{"compound": "Bi5GeS4", "space_group": "I4/m", "method": "SevenNet-l3i5 (machine-learned potential)", "c44 [GPa]": 1.38, "Poisson's ratio νH in the Hill approximation": 0.422}
{"compound": "Fe₃CoPt₄", "space_group": "P4/mmm", "method": "N12", "N(E) within ~0.2 eV of EF [states/eV per atom]": 0.790, "spin polarization near the Fermi level [%]": -51.23, "largest local spin magnetic moment μ_spin [Bohr magnetons]": 2.757}
{"compound": "ordered NaLiMg₀.₅Zn₀.₅Te₂", "space_group": "Cm", "system": "+3.6% axial strain along [010] at fixed cross-section", "method": "r²SCAN", "effective mass of electrons [m0]": 0.20}
{"compound": "lithium cobalt dioxide", "space_group": "P6₃/mmc", "method": "AM05", "volume per atom [Å^3/atom]": 8.1, "experiment": "LiCoO2 (R-3m): volume = 8.04 Å³/atom (298 K, diffraction)"}
{"compound": "W₃Se₂Te₄", "space_group": "P3m1", "system": "uniaxially strained by +1.6% along [11̄00]", "method": "LDA", "remark": "doubtful: the gap is so narrow that the bands may be inverted", "harmonic average of the effective mass of holes over crystal directions [m0]": 0.641}
{"compound": "GaAl₆NAs₆", "space_group": "Cm", "system": "uniaxially strained by -2.4% along [100]", "method": "HSE06", "theoretical smallest direct gap [eV]": 1.218}
{"compound": "ordered Cd₀.₄Hg₀.₂Zn₀.₄Te", "space_group": "I4̄m2", "method": "r²SCAN", "volume per atom [Å^3/atom]": 32.5}
{"compound": "Pb₃CdSeTe₃", "space_group": "Cm", "system": "4 GPa", "method": "PBEsol", "theoretical smallest direct gap [eV]": 0.708}
{"compound": "Ni₂RuAl₄", "space_group": "R3m", "method": "optB88-vdW", "remark": "doubtful: it includes the strain energy of another functional's geometry", "formation energy from the elements [eV/atom]": -0.20}
{"compound": "Ba₆Zn₂CdIn₃", "space_group": "Immm", "method": "PET-OMat-S (machine-learned potential)", "Voigt–Reuss–Hill shear modulus [GPa]": 10.07, "E_Hill [GPa]": 26.41, "Poisson's ratio νH in the Hill approximation": 0.311, "polycrystalline longitudinal elastic wave velocity vl [km s⁻¹]": 2.670, "polycrystalline transverse sound velocity [km s⁻¹]": 1.398, "ΘD (elastic) [K]": 138.6}
{"compound": "Fe₆CoSi", "space_group": "P4/mmm", "method": "r²SCAN", "theoretical band-gap energy [eV]": 0.00}
{"compound": "ZrTi₂Se₆", "space_group": "C2/m", "system": "under biaxial strain of +2% in the (001) plane", "method": "LDA", "N(E) within ~0.2 eV of EF [states/eV per atom]": 0.237}
{"compound": "Sr3Cd2O5", "space_group": "Immm", "method": "r²SCAN", "crystallographic density Dx [g/cm^3]": 5.818, "mean NN distance [Å]": 2.281, "cell parameter a [Å]": 3.414, "unit cell dimension b [Å]": 4.283, "lattice constant c [Å]": 22.16, "mean bond length between the Cd site and its 4 nearest neighbours [Å]": 2.177}
{"compound": "orthorhombic MgSiN2", "space_group": "Pna21", "system": "+1.6% uniaxial strain along [001], other dimensions held", "method": "r²SCAN", "harmonic average of the effective mass of holes over crystal directions [m0]": 1.445, "ΔE vs. the undeformed cell [meV per atom]": 2.687, "uniaxial stress (+ tensile, − compressive) [GPa]": 5.449}
{"compound": "SnGe2Si2", "space_group": "Imm2", "system": "+1.5% uniaxial strain along [100]", "method": "GFN1-xTB (tight binding)", "ΔE vs. the undeformed cell [meV per atom]": 1.415, "uniaxial stress (+ tensile, − compressive) [GPa]": 1.167}
{"compound": "C₁₀H₄Br₂N₄S₄", "space_group": "P2₁/c", "system": "3 GPa", "method": "HSE06+D3(BJ)", "volume per atom [Å^3/atom]": 12.8, "experiment": "C10H4Br2N4S4 (P21/c) at ambient pressure: volume = 15.41 Å³/atom (296 K, diffraction)"}
{"compound": "Tl₂Cu₂ZrSe₄", "space_group": "C2/m", "system": "under biaxial strain of -0.5% in the (001) plane", "method": "HSE06", "volume per atom [Å^3/atom]": 23.7}
{"compound": "Rh₂CoPtAl₄", "space_group": "R3̄m", "system": "under biaxial strain of -1% in the (0001) plane", "method": "PBEsol", "out-of-plane strain ε⊥ for the (0001) orientation [%]": 0.734}
{"compound": "Ba3HfMn2O9", "space_group": "P3m1", "method": "PBEsol", "harmonic average of the effective mass of holes over crystal directions [m0]": 2.304, "largest local spin magnetic moment μ_spin [Bohr magnetons]": 2.544}
{"compound": "lithium metagermanate", "space_group": "Imm2", "method": "SOGGA", "harmonic average of the effective mass of holes over crystal directions [m0]": 2.156}
{"compound": "ScHf₄Tl₅", "space_group": "P4/mmm", "system": "in the unit cell of ScTi₄Tl₅", "method": "PBEsol", "remark": "doubtful", "N(E) within ~0.2 eV of EF [states/eV per atom]": 0.686}
{"compound": "AuMnS2", "space_group": "P2/c", "method": "r²SCAN", "remark": "doubtful: it relaxed to a cell whose proportions differ from the given one's by over 8%", "frequency of the lowest Γ-point optical mode (negative values denote imaginary frequencies) [cm^-1]": 30.89}
{"compound": "C₂H₈IN", "space_group": "C2/m", "system": "1.5 GPa", "method": "PET-OMAD-S+D3(BJ) (machine-learned potential)", "remark": "doubtful: it relaxed to a cell whose proportions differ from the given one's by over 8%", "volume per atom [Å^3/atom]": 9.2}
{"compound": "ordered In₀.₇₅Al₀.₂₅Sb₀.₅As₀.₅", "space_group": "P3m1", "method": "PET-MAD-S 1.6 (machine-learned potential)", "remark": "without LO-TO splitting", "highest phonon wavenumber at q = 0 (without LO–TO splitting) [cm^-1]": 348}
{"compound": "ScNbZr₆", "space_group": "P6̄m2", "method": "PBEsol+DMFT", "largest screened d-shell local moment in the paramagnetic phase [Bohr magnetons]": 0.184, "largest instantaneous d-shell magnetic moment [Bohr magnetons]": 1.805, "quasiparticle mass enhancement factor m*/mb": 1.034}
{"compound": "Sr₃CdSb₂O₉", "space_group": "P3̄m1", "method": "HSE06", "volume per atom [Å^3/atom]": 13.7}
{"compound": "TaW₇", "space_group": "I4/mmm", "method": "r²SCAN", "N(E) within ~0.2 eV of EF [states/eV per atom]": 0.341, "Voigt–Reuss–Hill shear modulus [GPa]": 146.0, "E_Hill [GPa]": 377.8, "c11 [GPa]": 492.6, "c12 [GPa]": 227.6, "c13 [GPa]": 196.0}
{"compound": "RbLiWO₄", "space_group": "P6₃", "method": "WC", "remark": "doubtful: it includes the strain energy of another functional's geometry", "formation energy from the elements [eV/atom]": -2.26}
{"compound": "Zr₆VCrMn₈", "space_group": "I4/mmm", "method": "PET-OMat-S (machine-learned potential)", "frequency of the lowest Γ-point optical mode (negative values denote imaginary frequencies) [cm^-1]": 57.34}
{"compound": "ordered LaP₀.₈Sb₀.₂", "space_group": "C2/m", "method": "MS1", "remark": "doubtful: it includes the strain energy of another functional's geometry", "formation energy from the elements [eV/atom]": -1.58}
{"compound": "TaWIrNi₅", "space_group": "Amm2", "method": "PET-OMat-S (machine-learned potential)", "formation energy from the elements [eV/atom]": -0.27}
{"compound": "C₅H₇N₁₁O₆", "space_group": "P1̄", "system": "2 GPa", "method": "HSE06+D3(BJ)", "volume per atom [Å^3/atom]": 9.1, "experiment": "C5H7N11O6 (P-1) at ambient pressure: volume = 9.97 Å³/atom (150 K, diffraction)"}